barium uranate(IV) (BaUO3) (space group No. 74) | r²SCAN+U | U–O nearest-neighbor distance: 2.26 Å | Ba–O nearest-neighbor distance: 2.70 Å
Mn(SCN)2 (space group C2/m) | r²SCAN+rVV10 | maximum spin moment within an atomic sphere: 3.93 μB; vs measured: ordered moment = 4.02 μB (for Mn, at 1.5 K, by neutron diffraction, on a powder)
CrIn2YS6 (space group No. 146) | r2SCAN | effective mass of electrons: 2.20 m₀
InNi2Ge (space group No. 11) | r2SCAN | reflectance at 450 nm: 51 % | reflectance at 550 nm: 51 % | reflectance at 633 nm: 59 % | reflectance at 650 nm: 59 %
C4H12GaNO (space group P21/c) | HSE06 | calculated VBM–CBM gap: 6.00 eV
C12H17N3O2S (space group No. 7) | r²SCAN+rVV10 shifted to the HSE06 gap | refractive index in the long-wavelength limit: 1.74 | high-frequency relative permittivity: 3.03 | 589 nm refractive index: 1.78 | optical birefringence (λ → ∞): 0.071 | birefringence value (Δn) at λ = 589 nm: 0.075 | V_d: 22
BaGa2GeS6 (space group P1) | r2SCAN | effective mass of electrons: 1.20 m₀
Ga2TiZr2 (space group No. 127) | r2SCAN | d ln μ/d ln V of the magnetic moment μ: 0.90 | hydrostatic bulk modulus: 118 GPa
UCu2I8 (space group No. 12) | r²SCAN+rVV10 | volume: 39.5 Å^3/atom
Mg2CuBaSe4 (space group No. 63) | r2SCAN | average Bader volume of Ba: 26.4 Å3 | average Bader volume of Cu: 13.4 Å3 | average Bader volume of Mg: 6.4 Å3 | average Bader volume of Se: 34.2 Å3
CaGeTe2 (space group No. 6) | r²SCAN+rVV10 shifted to the HSE06 gap | refractive index in the long-wavelength limit: 3.54 | high-frequency relative permittivity: 12.6 | 589 nm refractive index: 4.26 | optical birefringence (λ → ∞): 0.613 | birefringence value (Δn) at λ = 589 nm: 0.521 | photon energy at which the direct absorption coefficient reaches 1 μm⁻¹: 1.39 eV
BaCmSi4N7 (space group No. 186) | r2SCAN | m*_DOS (electrons): 0.49 m₀ | conduction band effective density of states N_c at 300 K: 8.6e+18 cm^-3 | energy of the next same-spin conduction band above the lowest conduction band: 0.30 eV | hole mass: 2.0 m₀ | hole density-of-states effective mass: 6.9 m₀ | valence band effective density of states N_v at 300 K: 4.6e+20 cm^-3
TiSc2K2S6 (space group No. 12) | HSE06 | calculated VBM–CBM gap: 1.96 eV
Ga2Sr5P6 (space group No. 55) | r²SCAN+rVV10 | m*_DOS (electrons): 0.87 m₀ | conduction band effective density of states N_c at 300 K: 2e+19 cm^-3 | spacing of the two lowest CBs: 0.00 eV | hole mass: 0.68 m₀ | hole density-of-states effective mass: 2.4 m₀ | valence band effective density of states N_v at 300 K: 9.2e+19 cm^-3
AuAg2Pd (space group No. 123) | r2SCAN | volume: 16.7 Å^3/atom
Sn4AsTe3 (space group No. 123) | r²SCAN+rVV10 | N(E_F) including spin-orbit coupling: 0.39 per eV per atom